## W3MoS8, sheet
PBE results
VBM depth below vacuum: 5.65 eV

## Li₂CS₃ (P6₃/mcm)
PBE results
theoretical density: 2.081 g/cm³
mean NN distance: 2.031 Å
lattice parameter a: 5.825 Å
c-axis length: 6.631 Å
mean distance between the S site and its first-shell neighbors: 1.725 Å

## LaY₂GaO₆ (P3m1)
PBEsol results
remark: doubtful
mh* (harmonic average over directions): 6.022 m₀

## ε-FeSi (P213)
PET-OMat-S (machine-learned potential) results
remark: without LO-TO splitting
ω_max(Γ): 468 cm⁻¹
measured: highest zone-centre phonon 466 cm⁻¹ (cubic, single crystal, 20 K, infrared reflectivity with Kramers-Kronig analysis)

## Ge₃Si (Cm), shear strain of +2.25% between the [001] and [010] directions
PBE results
mean NN distance: 2.434 Å
min. Si–1NN distance: 2.383 Å
longest Si bond length in the first coordination shell: 2.451 Å

## HfZrO₄ (P4̄m2)
MACE-MPA-0+D3(BJ) (machine-learned potential) results
average volume per atom: 11.3 Å3/atom

## W₂S₃Se, nanosheet
PBE0@PBE results
remark: doubtful
electron affinity (EA): 3.41 eV

## SiIn (I4̄m2), 1 GPa
PET-OMat-S (machine-learned potential) results
average volume per atom: 21.3 Å3/atom